Within SevenNet-0 (machine-learned potential), Fe2Co3Pt7Ni2 (space group P4mm) is found to have a volume of 13.5 Å³ per atom.

Within LDA, GaVO2Se2 (space group P-6m2) (remark: doubtful: it includes the strain energy of another functional's geometry) is found to have an energy of formation of -1.10 eV per atom.

Within LDA, AgInAsCl (space group I212121) (-1.5% biaxial strain in the (001) plane) is found to have an energy relative to the unstrained cell of 1.537 meV/atom and a mean in-plane stress, positive in tension of -0.552 GPa.

Within GFN1-xTB (tight binding), α-silicon nitride (space group P31c) (+2.4% uniaxial strain along [0001], other dimensions held) is found to have a hole mass (harmonic mean over directions) of 3.362 m_e, an energy relative to the unstrained cell of 6.929 meV/atom and a uniaxial stress, positive in tension of 7.918 GPa.

Within GFN1-xTB (tight binding), TiC (titanium carbide) (space group P63/mmc) (+1% biaxial strain in the (10-10) plane) is found to have an energy relative to the unstrained cell of 1.289 meV/atom and a mean in-plane stress, positive in tension of 1.759 GPa.

Ga2ScInO6 (space group R3) (-1% biaxial strain in the (0001) plane) was studied in PET-OMat-S (machine-learned potential), where its energy relative to the unstrained cell equals 2.583 meV/atom and its mean in-plane stress, positive in tension equals -3.702 GPa.

AlB2-type zirconium diboride (+3.6% uniaxial strain along [11-20]) was studied in LDA, where its calculated band gap equals 0.00 eV.

Within GGA-PBEsol, NaLiNb2O6 (space group R3) (-3.6% biaxial strain in the (0001) plane) is found to have an energy relative to the unstrained cell of 21.76 meV/atom and a mean in-plane stress, positive in tension of -8.651 GPa.

Within LDA (VWN), NbWCo6 (space group P-6m2) (-2.4% biaxial strain in the (0001) plane) is found to have a density of states within about 0.2 eV of the Fermi level of 0.944 states/eV per atom.

Sr2H2ClBr (space group P4mm) (at 8 GPa) was studied in HSE06@PBE, where its calculated smallest direct gap equals 4.439 eV.

Within PBE+U, Tl2CoGe2O6 (space group C2221) is found to have a largest spin moment on one atom of 2.700 μB.

Within SevenNet-0 (machine-learned potential), La2YLuO6 (space group Pm) (-1.2% uniaxial strain along [010]) is found to have a volume of 15.2 Å³ per atom.

Within GGA-PBEsol, CuBiTe2 (space group R-3m) is found to have a volume of 25.7 Å³ per atom.

Within GGA-PBEsol, B-Nb2O5 (space group C2/c) (-0.8% uniaxial strain along [010]) is found to have a mean electron mass of 1.20 electron masses. Experimentally, Nb2O5 (α) has an electron mass of 4 m_e (oxygen-deficient, n-type, Seebeck effect).

Within GGA-PBE, TiS (titanium monosulfide) (space group P-6m2) (-1% uniaxial strain along [0001]) is found to have a mean Fermi velocity of 2.174 10⁵ m/s, an energy relative to the unstrained cell of 1.543 meV/atom and a uniaxial stress, positive in tension of -2.783 GPa.

Within GGA-PBEsol, 2H-AlCuO2 (space group P63/mmc) (at 3 GPa) is found to have a calculated band gap of 2.04 eV.

ScBi2FeO6 (space group R3) (+0.75% uniaxial strain along [0001]) was studied in GGA-PBEsol (remark: not the ground state), where its volume equals 13.0 Å³ per atom.

Within HSE06, In3Ga2P3As2 (space group Imm2) (-0.75% biaxial strain in the (010) plane) is found to have a calculated band gap of 1.44 eV.

Within r²SCAN, Zn2AsBr (space group R3m) (remark: without LO-TO splitting) is found to have a top optical phonon of 268 cm⁻¹.

Within GGA-PBE, C15 ScNi2 is found to have a density of 6.519 g/cm³, a mean distance to the nearest neighbour of 2.586 Å, a lattice constant a of 6.916 Å and a mean distance from the Ni site to its 6 nearest neighbours of 2.445 Å. Experiment gives it a = 6.906 Å (diffraction).

Within r²SCAN, Sr2V6O13 (space group Cm) is found to have a net moment of 0.38 μB per atom.

Within SevenNet-0 (machine-learned potential), EuSrNF (space group R3m) is found to have a lowest optical phonon at the zone centre (negative if imaginary) of 84.34 cm⁻¹.

HfSe2 (hafnium diselenide) (space group Pa-3) was studied in PBE+D3(BJ), where its elastic Debye temperature equals 235.8 K.

Within r²SCAN, In2GaAlO6 (space group R3) is found to have a calculated smallest direct gap of 2.685 eV.